Computed values

ordered Cs0.5K0.5 in Pm-3m, no. 221, under biaxial strain of -1% in the (001) plane / r2SCAN / volumetric mass density 1.453 g/cm^3 / mean NN distance 5.037 Å / shortest center-to-vertex distance in the Cs coordination polyhedron 5.037 Å / d_max from Cs to its first coordination shell 5.037 Å / lattice strain perpendicular to the (001) planes 2.115 %
TiPtTe4 in P2/m, no. 10, external pressure of 6 GPa / vdW-DF2 / electronic density of states near the Fermi level (within about 0.2 eV) 0.530 states/eV per atom / spin polarisation of the electronic states near the Fermi level 21.01 % / maximum spin magnetic moment on a single atom 0.185 μ_B
CdZn3Te4 in P3m1, +1.2% biaxial strain in the (0001) plane / LDA / hole effective mass (harmonic mean over directions) 0.194 m₀
CaMgMnO4 in Fmm2, no. 42 / mBJ / total magnetic moment per atom 0.0 μB/atom
ordered WSe0.5Te1.5 in P3m1, no. 156 / rev-vdW-DF2 / volumetric mass density 9.502 g/cm^3 / mean NN distance 2.677 Å / a-axis lattice constant 3.476 Å / c-axis lattice parameter 13.86 Å / mean distance between the tungsten site and the 6 closest atoms 2.691 Å
icosahedral boron arsenide (B6As) / PBEsol / cell volume per atom 9 A^3/atom
B2 TaRu in Pm-3m / PBEsol / a-axis lattice constant 3.140 Å / volumetric mass density 15.12 g/cm^3 / mean NN distance 2.720 Å; vs measured: a = 3.187 Å (diffraction); TaRu (L1_0, P4/mmm): density = 14.83 g/cm³
w-boron nitride, under biaxial strain of +1% in the (0001) plane / GFN1-xTB (tight binding) / cell volume per atom 6 A^3/atom; vs measured: unstrained BN (F-43m): volume = 5.91 Å³/atom (diffraction)
Li2NbSe2 in P-4m2, no. 115, under biaxial strain of +2.4% in the (001) plane / LDA / electronic density of states near the Fermi level (within about 0.2 eV) 0.789 states/eV per atom
Ni3GeSi2 in Pmm2, no. 25, under biaxial strain of +2% in the (001) plane / PBE / d_max from Ni to its first coordination shell 2.758 Å / lattice strain perpendicular to the (001) planes -0.994 %
ordered In0.5Ga0.5Se in R3m, no. 160 / HSE06@PBE (remark: doubtful: the step to a band edge, which was taken from another method's bands, may not hold here) / calculated E_gap 0.7 eV
cobalt thiophosphate in C2/m, no. 12 / rev-vdW-DF2 / electronic density of states near the Fermi level (within about 0.2 eV) 0.411 states/eV per atom
Al12As9SbP2 in Pm, no. 6, +2.4% (010) biaxial strain, out-of-plane dimension fixed / PBEsol (remark: doubtful: it includes the strain energy of another functional's geometry) / ΔE vs. the undeformed cell 24.65 meV/atom
cubic dimagnesium germanide / MACE-MPA-0 (machine-learned potential) / cell volume per atom 22 A^3/atom
ordered Mg0.5Zn0.5O in P3m1, no. 156, under biaxial strain of -2% in the (10-10) plane / PBE / c-axis lattice parameter 5.103 Å / volumetric mass density 4.199 g/cm^3 / mean NN distance 1.983 Å / shortest center-to-vertex distance in the Zn coordination polyhedron 1.996 Å / d_max from Zn to its first coordination shell 1.999 Å / lattice strain perpendicular to the (10-10) planes 2.026 %
CsNbWO6 in Imma, no. 74, +4.5% (100) biaxial strain, out-of-plane dimension fixed / PBEsol / calculated lowest direct bandgap 2.791 eV
Pd3Fe in Fm-3m / PBE / electronic density of states near the Fermi level (within about 0.2 eV) 0.696 states/eV per atom / mean magnitude of the group velocity on the Fermi surface 2.983 10⁵ m/s / spin polarisation of the electronic states near the Fermi level -46.66 % / maximum spin magnetic moment on a single atom 3.306 μ_B / energy relative to the Pm-3m phase 86.45 meV/atom; vs measured: Pd3Fe (Cu3Au type, Pm-3m): ordered moment = 2.7 μB (for Fe)
Zr2CrSi6 in C222, no. 21, same cell size and shape as Ti2CrSi6 / r²SCAN+rVV10 (remark: doubtful: the average over energy may be far from the value at the Fermi level itself, and can even change the other way) / electronic density of states near the Fermi level (within about 0.2 eV) 0.290 states/eV per atom
In5GaN6 in P3m1, no. 156, uniaxial strain ε = -2% along [11-20] / r2SCAN / average strain perpendicular to the loading direction 0.596 %
MoCo2B4 in Immm, -1.5% biaxial strain in the (010) plane / AM05 / electronic density of states near the Fermi level (within about 0.2 eV) 0.254 states/eV per atom / ΔE vs. the undeformed cell 7.761 meV/atom / average of the two in-plane principal stresses (tension taken as positive) -10.53 GPa
Mg2CdZnO4 in Pm, no. 6, under biaxial strain of +1.6% in the (001) plane / PBEsol / cell volume per atom 13 A^3/atom
ordered Ge1.5Si1.5N4 in P-6, no. 174 / WC (remark: doubtful: it includes the strain energy of another functional's geometry) / heat of formation -0.7 eV per atom
BaSrMnWO6 in F-43m, no. 216 / PBEsol+U / total magnetic moment per atom 0.5 μB/atom
Sc2PbS4 in Pnma, +1% uniaxial strain along [001] / PBE / a-axis lattice constant 11.73 Å / b-axis length 3.769 Å / c-axis lattice parameter 13.89 Å / volumetric mass density 4.600 g/cm^3 / mean NN distance 2.647 Å / shortest center-to-vertex distance in the Sc coordination polyhedron 2.563 Å; vs measured: Sc2PbS4 (Pnma): a = 11.659, b = 3.753, c = 13.693 Å (diffraction, on the paper's own axes); unstrained Sc2PbS4 (orthorhombic): density = 4.711 g/cm³ (X-ray density)